Simulation summary

Within DFT (r2SCAN), the ScBi3O6 (010) surface [P21/c] (12.3 Å film) (remark: doubtful: the cell isn't fully relaxed) is found to have an ionization potential (IP) of 5.68 eV.

Within GW (G0W0 from r2SCAN), Ga3P2Sb [Cm] is found to have a calculated band gap of 0.94 eV. In the lab, Ga3P2Sb (alloy, F-43m) shows a band gap of 1.7 eV (film, spectroscopic ellipsometry).

Within DFT (r2SCAN), potassium tetrachloroferrate(III) [P21/c] (remark: doubtful) is found to have an effective mass of electrons of 7.40 mₑ.

Ir2Cu3Al5 [C2/m] was studied in MACE-MPA-0 (machine-learned potential), where its ΔEf equals -0.47 eV atom⁻¹.

Na_Mg in karrooite (magnesium dititanate) [Cmcm] (1 in 6) was studied in hybrid DFT (HSE06), where its calculated largest gap near EF equals 4.018 eV, its calculated E_LUMO − E_HOMO equals 0.000 eV, its total spin magnetic moment of the cell equals 1 μB and its largest single-site spin moment (m_max) equals 0.187 μB. When undoped MgTi2O5 (pseudobrookite, Cmcm) is measured, the band gap is 3.4 eV.

Nb48Te15Br [Pm-3] was studied in PBEsol+DMFT, where its maximum long-time d-shell magnetic moment in the paramagnetic phase equals 0.072 μB and its largest instantaneous d-shell moment m_inst equals 1.740 μB.

Sr4PdAu3Zn4 [Pm] was studied in hybrid DFT (HSE06), where its N(E) within ~0.4 eV of EF equals 0.467 states/eV per atom and its SrPdZn–SrAuZn mixing energy (Pnma endmembers as reference) equals 2.405 meV per atom.

CV2 [Pbcn] was studied in DFT (r2SCAN), where its ΔEf equals -0.60 eV atom⁻¹. Experimentally, CV2 (phase not stated) has a formation enthalpy of -147.4 kJ/mol, or -0.5092 eV/atom.

Mn substituting for Mo (4-fold site) in MoRuCoSi3 [R3m] (1 in 6) was studied in MACE-MPA-0 (machine-learned potential), where its substitution energy E_sub equals -0.51 eV.

The (110) surface of Hf2CrRh [P4/mmm] (9.0 Å film) was studied in DFT (r2SCAN), where its magnetic moment per atom equals 0.60 Bohr magnetons per atom.

Within hybrid DFT (HSE06), LiTiRhPb [F-43m] is found to have a length of lattice vector a of 6.322 Å, a mass per unit volume of 9.594 g cm⁻³, an average nearest-neighbor distance of 2.737 Å and an average distance from Ti to its 8 nearest neighbors of 2.737 Å.

CrIrCo2 [Cmcm] was studied in DFT (r2SCAN) (remark: doubtful), where its magnetic moment per atom equals 0.24 Bohr magnetons per atom.

Tl_In (site 2 of 3) in ordered In0.375Ga0.25Al0.375P [Cm] (1 in 6) was studied in DFT (r2SCAN), where its substitution energy E_sub equals 1.13 eV.

Hf_Mo in ordered W0.5Mo0.5Si [P4mm] (1 in 8) was studied in DFT (r2SCAN), where its N(E) within ~0.4 eV of EF equals 0.321 states/eV per atom.

Within DFT (r2SCAN), Co2Pt3Ni [P-3m1] is found to have a ΔEf of -0.10 eV atom⁻¹.

A neutral Se vacancy (site 1 of 3) in Zn7Se6Te [Imm2] (28-atom cell, from the pure elements) was studied in hybrid DFT (HSE06) (remark: doubtful: it includes the strain energy of another functional's geometry), where its formation enthalpy equals 3.60 eV.

the Y2Fe3Si (10-10) surface [P63/mmc] (13.2 Å film) was studied in DFT (r2SCAN), where its N(E) within ~0.2 eV of EF equals 0.744 states/eV per atom and its spin polarization P close to the Fermi level equals -59.31 %.

the ZrZn3 (0001) surface [P63/mmc] (10.8 Å film) was studied in DFT-PBEsol, where its work function φ equals 3.91 eV.

Within r2SCAN-L, Au substituting for Ti in Ti2C [I41/amd] (1 in 16) is found to have a N(E) within ~0.4 eV of EF of 0.669 states/eV per atom.

Within hybrid DFT (HSE06), the Ba2CN2I2 (010) surface [C2/m] (7.1 Å film) is found to have a calculated band gap of 4.05 eV.

Within hybrid DFT (HSE06), the (111) face of ceria (CeO2) (9.3 Å film) is found to have an average nearest-neighbor distance of 2.303 Å, a film thickness t from the outermost nuclear positions of 7.681 Å and a shortest interatomic distance d_min of 2.293 Å.

Within hybrid DFT (HSE06), Lu_Ru in hcp ruthenium [P63/mmc] (1 in 36) is found to have a N(E) within ~0.4 eV of EF of 0.639 states/eV per atom.

HfTaNbWSi2 [Cm] was studied in DFT-PBEsol, where its aggregate shear-wave velocity VS equals 3.033 km/s and its Debye temperature derived from elastic moduli equals 399.6 K.

An ultrathin sheet of Hf3S4Te2 [C2/m] (2 layers) was studied in rVV10, where its N(E) within ~0.2 eV of EF equals 0.172 states/eV per atom.